Calculated properties

monoclinic CaO2Ta (C2/m) by vdW-DF-C09 => formation energy per atom -2.39 eV/atom
monoclinic C6H9BrN2Se2 (C2/c), in the C6H9BrN2S2 lattice by rVV10 (remark: doubtful) => harmonic average of the effective mass of holes over crystal directions 2.883 m₀
B2 CdLa by r²SCAN => formation energy per atom -0.38 eV/atom
orthorhombic AlGa2N2P (Imm2) by PET-MAD-S 1.6 (machine-learned potential) => average volume per atom 13.7 Å³ per atom
Mg6Ni2Ag (P-3m1), on the lattice of Mg6Ir2Ag by GGA-PBEsol => D(E) averaged from about 0.2 eV below to about 0.2 eV above E_F 0.457 states/eV per atom
hexagonal GeRu2 (P63/mmc) by r²SCAN (remark: doubtful) => formation energy per atom 0.08 eV/atom
orthorhombic C6H6O7 (P212121), at a pressure of 1 GPa by r²SCAN+D3(BJ) => average volume per atom 8.8 Å³ per atom [observed: C6H6O7 (P212121) at ambient pressure: volume = 9.64 Å³/atom (292 K, diffraction)]
tetragonal RhSn2 (I4/mcm), under biaxial strain of +2% in the (001) plane, other dimensions fixed by MACE-MPA-0 (machine-learned potential) => elastic strain energy 13.00 meV atom⁻¹, direction-averaged in-plane stress σ_ip (positive for tension) 4.862 GPa